DFT results

formula	symmetry	case	theory	remark	result	measured
Cr<sub>2</sub>Na<sub>6</sub>O<sub>8</sub>BrCl	P4mm	at the lattice parameters of Ag<sub>6</sub>Cr<sub>2</sub>O<sub>8</sub>BrCl	LDA	doubtful	CBM effective mass 2.37 m_0	-
ReTiBa<sub>2</sub>O<sub>6</sub>	Fm-3m	-	MACE-MPA-0 (machine-learned potential)	-	Hill-averaged shear modulus G<sub>H</sub> 76.52 GPa; aggregate Young's modulus Y (VRH) 198.4 GPa; elastic constant C<sub>11</sub> 265.2 GPa; elastic constant C<sub>12</sub> 111.3 GPa; elastic constant C<sub>44</sub> 76.25 GPa; ν<sub>H</sub> 0.297	-
TiZr<sub>3</sub>O<sub>8</sub>	Amm2	-	r²SCAN	-	cell parameter a 3.559 Å; unit-cell parameter b 7.085 Å; unit-cell parameter c 10.46 Å; density 5.662 g/cm3; ⟨d<sub>NN</sub>⟩ 2.007 Å; minimum first-shell coordination distance d<sub>min</sub> of O 1.934 Å	-
BaSeS	Cc	-	PBE+D3(BJ)	-	calculated minimum direct band gap 0.996 eV	-
AlNbO4	P-4m2	at 6 GPa	mBJ	doubtful	CBM effective mass 0.93 m_0	-
LuAu2B2C	I4/mmm	-	PBEsol	-	density 12.51 g/cm3; ⟨d<sub>NN</sub>⟩ 1.945 Å; cell parameter a 3.771 Å; unit-cell parameter c 11.25 Å; average of the 4 shortest interatomic distances from the Au site 2.326 Å	-
Zn<sub>2</sub>ScS<sub>3</sub>F	P-6m2	-	PET-MAD-S 1.6 (machine-learned potential)	-	compression modulus 110 GPa	-
Hg<sub>2</sub>STe	R3m	-	LDA	-	compression modulus 53 GPa	-
Zr<sub>5</sub>Hf<sub>3</sub>N<sub>8</sub>	P-6m2	P-6m2 configuration, 38% heteroatomic pairs	optB88-vdW	doubtful: it includes the strain energy of another functional's geometry	enthalpy of formation -1.97 eV per atom	-
Mo<sub>2</sub>Ti<sub>2</sub>CN<sub>3</sub>	P3m1	-	PET-OMat-S (machine-learned potential)	-	enthalpy of formation -0.80 eV per atom	-
BiSb3Se3Te3	R3m	-0.8% uniaxial strain along [100]	PBE+D3	-	energy difference ΔE with respect to the unstrained lattice 0.340 meV per atom; tension-positive uniaxial stress -0.440 GPa	-
GaScY<sub>6</sub>N<sub>8</sub>	C2/m	-	WC	doubtful: the gap is so narrow that the bands may be inverted	CBM effective mass 0.19 m_0	-
AlMo<sub>4</sub>C<sub>3</sub>	P6<sub>3</sub>/mmc	uniaxial strain ∥ [11-20]: -3%	r²SCAN	-	unit-cell parameter c 23.80 Å; density 7.840 g/cm3; ⟨d<sub>NN</sub>⟩ 2.202 Å; minimum first-shell coordination distance d<sub>min</sub> of C 2.091 Å; longest C bond length in the first coordination shell 2.209 Å; mean ε<sub>trans</sub> 0.349 %	-
RbF	P6<sub>3</sub>/mmc	-	MS2	doubtful; without LO-TO splitting	maximum zone-center phonon frequency (no LO-TO splitting) 181 cm⁻¹	RbF (Fm-3m): highest zone-centre phonon = 156 cm⁻¹ (far-infrared reflection)
InCsOS	Pmm2	-	PBE	-	cell volume per atom 27.9 Å^3/atom	-
V<sub>6</sub>ZrSb<sub>6</sub>	P6/mmm	-	PBE	-	cell volume per atom 18.2 Å^3/atom	-
In<sub>3</sub>HfN<sub>4</sub>	Pm-3m	-	PBE	-	density of states within about 0.2 eV of the Fermi energy 0.270 states/eV per atom	-
Mg2SnS3	P-3m1	-	PBEsol	-	CBM effective mass 0.38 m_0	-
Ti<sub>3</sub>NbGe<sub>4</sub>	Pmmm	applied [100]–[001] shear of +4.5%	PBEsol	-	density of states within about 0.2 eV of the Fermi energy 0.582 states/eV per atom; energy difference ΔE with respect to the unstrained lattice 16.19 meV per atom; tangential stress 7.305 GPa	-
ZnMgSe<sub>2</sub>	P3m1	-	SevenNet-l3i5+D3(BJ) (machine-learned potential)	-	Hill-averaged shear modulus G<sub>H</sub> 15.03 GPa; aggregate Young's modulus Y (VRH) 41.23 GPa; elastic constant C<sub>11</sub> 73.41 GPa; elastic constant C<sub>12</sub> 44.87 GPa; elastic constant C<sub>13</sub> 38.16 GPa; elastic constant C<sub>33</sub> 94.98 GPa	-
TaW3C2N2	Pmm2	+2% biaxial strain in the (001) plane	MACE-MPA-0 (machine-learned potential)	-	cell volume per atom 10.6 Å^3/atom	-
Si	C2/m	+0.8% biaxial strain in the (001) plane	PBE	-	wavenumber of the lowest-lying optical phonon at the Brillouin zone centre (negative if imaginary) 91.68 cm⁻¹	-
ZrTiGe2Si2	C2	-	PBEsol	-	cell parameter a 5.011 Å; unit-cell parameter b 8.574 Å; unit-cell parameter c 5.082 Å; density 5.950 g/cm3; ⟨d<sub>NN</sub>⟩ 2.628 Å; β (conventional cell) 119.5 degrees	-
SnMnLiO<sub>4</sub>	Imma	-	r²SCAN	-	magnetic moment per atom 0.00 μ_B/atom	-
Al<sub>2</sub>CoRh	P4/mmm	-	WC	doubtful: it includes the strain energy of another functional's geometry	enthalpy of formation -0.80 eV per atom	-
Sn<sub>4</sub>S<sub>5</sub>Se<sub>3</sub>	Cm	(100) plane strained biaxially by -4.5%, remaining dimensions unchanged	PBEsol	-	calculated electronic band gap 0.00 eV	unstrained SnS1.25Se0.75 (alloy, P-3m1): optical gap = 1.71 eV (300 K, piezoreflectance)
BaSrZr2O6	Amm2	-	SevenNet-l3i5 (machine-learned potential)	without LO-TO splitting	maximum zone-center phonon frequency (no LO-TO splitting) 723 cm⁻¹	-
PbHgS<sub>2</sub>	P-6m2	-	vdW-DF	-	calculated electronic band gap 0.00 eV	-
AlNaS<sub>2</sub>	I4<sub>1</sub>/amd	-	SevenNet-l3i5+D3(BJ) (machine-learned potential)	-	enthalpy of formation -1.20 eV per atom	-
Au2AgIn2	P3m1	+4.5% biaxial strain in the (0001) plane	LDA	-	density of states within about 0.2 eV of the Fermi energy 0.368 states/eV per atom; energy difference ΔE with respect to the unstrained lattice 17.42 meV per atom; mean in-plane stress σ<sub>∥</sub> (positive = tensile) 2.168 GPa	-
ZrTi2N3	P-3m1	P3m1 order with 17% unlike pairs	PBE	-	density of states within about 0.4 eV of the Fermi energy 0.376 states/eV per atom	-
SnPbCu<sub>2</sub>Te<sub>4</sub>	I-4	(100) plane strained biaxially by +2.4%, remaining dimensions unchanged	SevenNet-0 (machine-learned potential)	-	energy difference ΔE with respect to the unstrained lattice 8.291 meV per atom; mean in-plane stress σ<sub>∥</sub> (positive = tensile) 1.538 GPa	-